Computed values

compound; space group; system; method; remark; result; lab value
K₂TaNbO₆; #25; -; DFT (PBE); -; volume 13 Å³/atom; -
trigonal tellurium; #154; -; MACE-MPA-0+D3(BJ) (machine-learned potential); "doubtful: it relaxed to a cell whose proportions differ from the given one's by over 8%; without LO-TO splitting"; highest zone-center phonon frequency 97 cm-1; highest zone-centre phonon 140 cm⁻¹ (trigonal, 300 K, Raman scattering)
cubic thallium monoiodide; -; -; PET-OMat-S (machine-learned potential); -; volume 39 Å³/atom; volume 36.99 Å³/atom (diffraction)
Cd₂ZnCl₆; #12; +0.8% biaxial strain parallel to (010); GLLB-SC; doubtful; hole mass (harmonic mean over directions) 2.087 m_e; -